DFT results

S2O5 (P1) | r2SCAN+rVV10 | EST(h⁺) 1.29 eV | energy of the self-trapped hole level above the valence band maximum 3.20 eV
Bi2Pt2O7 (Fd-3m) | an optimally tuned hybrid with spin-orbit coupling | calculated bandgap energy 1.62 eV
PdMnGe (No. 46) | r2SCAN | D_calc 8.43 g/cm3 | energy above the convex hull of competing phases -25 meV per atom | cohesive energy 4.14 eV atom⁻¹ | total density of states (TDOS) at EF 0.31 per eV per atom
zincblende BiIn | r2SCAN+rVV10 | average volume per atom 37.8 Å³ per atom [experiment: BiIn (P4/nmm): volume = 29.88 Å³/atom (diffraction)]